Sr<sub>2</sub>YAgF<sub>8</sub> (I4/mmm) by PET-MAD-S 1.6+D3(BJ) (machine-learned potential) → mean atomic volume 15.0 Å^3/atom
PtSiS (Pca2<sub>1</sub>) by DFT-r2SCAN → longest S–X distance (X = first-shell neighbor) 2.508 angstrom
In3BP4 (R3m), on the lattice of Ga3BP4 by DFT-HSE06 (remark: doubtful) → calculated E<sub>g</sub> 0.40 eV
Cs2SiH6 (Fm-3m) by DFT-r2SCAN → minimum optical phonon frequency ω<sub>min</sub> at the Γ point (imaginary modes negative) 68.50 1/cm
HfTaAl<sub>4</sub> (F-43m) by PET-MAD-S 1.6 (machine-learned potential) → mean atomic volume 16.1 Å^3/atom
Ge<sub>2</sub>N<sub>2</sub>O (Cc) by DFT-r2SCAN → static dielectric constant κ 7.7
CoGa2Se4 (I-42m), -0.75% biaxial strain in the (001) plane by r²SCAN+rVV10 → mean atomic volume 23.1 Å^3/atom
GaZn<sub>2</sub>Ge (R3m), on the lattice of GaAl2Ge by HISS → calculated E<sub>g</sub> 0.00 eV
NaCuMgSnSe<sub>4</sub> (I-4) by DFT-PBEsol → Debye temperature from elastic constants 181.8 K
Sc3VO4Br4 (Fmm2), at 1.5 GPa by vdW-DF2 → mean atomic volume 20.3 Å^3/atom
LaSbO4 (I41/a) by DFT-r2SCAN (remark: doubtful) → direction-averaged hole mass m<sub>h</sub> (harmonic mean) 4.052 m0
RbCeS<sub>2</sub> (R-3m) by DFT-r2SCAN → mean atomic volume 30.2 Å^3/atom [measured: volume = 29.77 Å³/atom (293 K, diffraction)]
BeZn2SeTeS (Cm) by PET-OMat-S (machine-learned potential) → mean atomic volume 22.1 Å^3/atom
TiNbGe (P-62m) by DFT-PBEsol → mean atomic volume 16.1 Å^3/atom
NaInSnF<sub>6</sub> (P312), +1% biaxial strain in the (0001) plane, other dimensions held by DFT-PBEsol → calculated smallest valence-to-conduction band gap at the same k-point 3.101 eV
LiTaIrAl (F-43m) by DFT-HSE06 → calculated E<sub>g</sub> 1.09 eV